With DFT (PBEsol), we obtain for PtPdMg2Sr2Si4 in C222, orthorhombic (remark: without LO-TO splitting) a top zone-centre optical mode of 404 cm-1.
Calculations on BiCdSbF8 in Cm, monoclinic with PET-MAD-S 1.6+D3(BJ) (machine-learned potential) yield a mean atomic volume of 15.1 Å3/atom.
Calculations on Hf4Si3GeS4 in I-42m, tetragonal with r2SCAN+rVV10 yield a lowest optical-branch frequency at the BZ center (negative for an imaginary mode) of 101.2 cm-1.
With rev-vdW-DF2, we obtain for In5N3As2 in R3m, rhombohedral (remark: doubtful: it includes the strain energy of another functional's geometry) an E_form of 0.13 eV atom⁻¹.
With DFT (r2SCAN), we obtain for SnGe in P63mc (+1% uniaxial strain along [0001]) a unit-cell parameter a of 4.311 Å, a lattice parameter c of 7.190 Å, a density of 5.493 g/cm³, an avg. NN distance rNN of 2.652 Å, a shortest center-to-vertex distance in the Ge coordination polyhedron of 2.652 Å and a longest Ge–neighbour distance in the first coordination sphere of 2.680 Å.
Calculations on NbAu2 in P6/mmm with rMS-RPBEl yield a density of states N(E) averaged over approximately EF ± 0.2 eV of 0.316 states/eV per atom and a Fermi-surface average of vF of 6.266 10⁵ m/s.
Calculations on Pt3Pd in Pm-3m with BEEF-vdW (remark: without LO-TO splitting) yield a top zone-centre optical mode of 190 cm-1.
Calculations on GeHfO4 in C222_1, orthorhombic with hybrid DFT (HSE06) yield a calculated VBM–CBM gap of 6.17 eV.
With HSE12, we obtain for Zn2AgBO4 in I-42m, tetragonal a calculated VBM–CBM gap of 2.64 eV.
With HISS+SOC, we obtain for tin diselenide (SnSe2) in Fd-3m, cubic a calculated VBM–CBM gap of 1.11 eV. Experiment gives SnSe2 (P-3m1) a band gap of 1.2 eV (300 K, optical absorption).
Calculations on gamma-TaNO (-0.8% (001) biaxial strain) with DD-r2SCANH yield a calculated direct gap Eg,dir of 3.913 eV. In experiments on unstrained TaNO (C2/m), the smallest direct gap is 2.59 eV (powder, optical).
Calculations on Zn3Ba3SbAs2H3 in R3, rhombohedral with HSEsol yield a mean atomic volume of 20.9 Å3/atom.